Calculated properties

Formula, Space group, System, Functional, Remark, Result, experiment
cubic MoBaO3, -, "nitrogen-on-oxygen substitution (NO), 8.33% N", rev-vdW-DF2, -, DOS within ~0.4 eV of EF 0.352 states/eV per atom, -
FeB-type NiY, -, "(010)-oriented surface, 6.1 Å film", PBEsol, -, surface formation energy 1.4 J m⁻², -
Si3C, Imm2, "(110)-oriented surface, 16.1 Å film", PBEsol, -, DOS within ~0.2 eV of EF 0.165 states/eV per atom, -
SnMg2Br6, C2/m, "nanosheet, 1 layer", PBE+D3(BJ), -, electron affinity (EA) 3.4 eV, -
Cs6Cl5Br, Cmmm, -, PBE, doubtful: it includes the strain energy of another functional's geometry, ΔHf -1.9 eV/atom, -
hafnium oxide, P42/nmc, "(100)-oriented surface, 14.1 Å film", PBE, -, calculated minimum direct band gap 3.999 eV, "bulk HfO2 (monoclinic, P21/c): smallest direct gap = 5.61 eV (powder, 300 K, diffuse reflectance)"
Bi3Se4, R-3m, "sheet, 2 layers", PBE+D4, -, DOS within ~0.2 eV of EF 0.365 states/eV per atom, -
HZO, P21/m, "(010)-oriented surface, 7.2 Å film", PBE, -, ionization potential 6.0 eV, -
indium oxide, C2/c, "(001)-oriented surface, 10.6 Å film", HSE06@PBE, -, calculated band gap 2.8 eV, bulk In2O3 (Ia-3): band gap = 2.6 eV
zinc-blende magnesium telluride, -, -, PBE, -, hole effective mass mh* harmonically averaged over directions 0.417 m_e; frequency of the highest optical mode at Γ in the computed cell 274.6 cm-1, -
Al3AuLa, I4mm, -, PBE, -, DOS within ~0.2 eV of EF 0.255 states/eV per atom, -
Ga3InTeSeS2, P3m1, -, PBE0, doubtful: it includes the strain energy of another functional's geometry, "E_mix (ref. In4TeSeS2 and Ga4TeSeS2, both P3m1) 3.851 meV atom⁻¹", -